Computed values

Compound & Symmetry & System & Method & Remark & Result & measured \\
\hline
BeCdZn2S4 & R3m & +3% biaxial strain in the (0001) plane & DFT (PBEsol) & - & volume 20.0 Å³/atom & - \\
Rb2HgGeSe4 & I-42m & -1.5% biaxial strain in the (100) plane & M06-SX & - & theoretical band gap 2.74 eV & - \\
L12 CoPt3 & - & shear strain of +2.4% between the [110] and [001] directions & DFT (PBEsol) & - & net moment 0.71 μB/atom & unstrained Co0.25Pt0.75 (Pm-3m): saturation moment per atom = 0.7 μB \\
InAl2P2As & No. 44 & - & DFT (PBEsol) & - & energy of formation -0.41 eV/atom & - \\
Ca2Cl3F & No. 31 & - & WC & - & energy of formation -3.05 eV/atom & - \\
CdS & No. 59 & - & HISS & - & theoretical band gap 2.66 eV & CdS (P63mc): band gap = 2.5 eV \\
NbCd3 & No. 221 & - & r2SCAN-L & - & theoretical band gap 0.00 eV & - \\
CaCl2 & No. 225 & - & r2SCAN meta-GGA & - & theoretical smallest direct gap 5.392 eV & CaCl2 (Pnnm): band gap = 10.5 eV (single crystal, XPS and quantum yield) \\
Ba3In2WO9 & No. 164 & - & HISS+SOC & - & theoretical band gap 4.38 eV & - \\
GeSb2Te4 & No. 160 & under uniaxial strain of +3% in the [11-20] direction & r2SCAN+rVV10 & without LO-TO splitting & top optical phonon 181 cm-1 & GeSb2Te4 (alloy, R-3m): highest zone-centre phonon = 172.5 cm⁻¹ (film, Raman scattering at 633 nm) \\
Co2CuAl & No. 139 & - & HSE06 hybrid DFT & doubtful: the cell isn't fully relaxed & lowest optical phonon at the zone centre (negative if imaginary) -937.4 cm⁻¹ & - \\
ordered In0.5Al0.5N & No. 156 & pressure: 5 GPa & HSE06 hybrid DFT & - & volume 12.5 Å³/atom & - \\
CsRbCa2Bi2 & No. 99 & - & TPSS & - & theoretical band gap 1.10 eV & - \\
Hf3S2Se3Te & No. 156 & biaxial ε∥ = -0.8%, (0001) plane & DFT-LDA & - & volume 22.7 Å³/atom & - \\
ordered Ti2.5Hf0.5Sb & No. 115 & - & DFT (PBEsol) & - & density 7.738 g/cm³; mean distance to the nearest neighbour 2.672 Å; lattice constant a 5.213 Å; lattice constant c 5.222 Å; mean distance from the Hf site to its 14 nearest neighbours 3.033 Å & - \\
Hf2Mn3Fe & No. 166 & - & HSEsol & doubtful & lowest optical phonon at the zone centre (negative if imaginary) 97.56 cm⁻¹ & - \\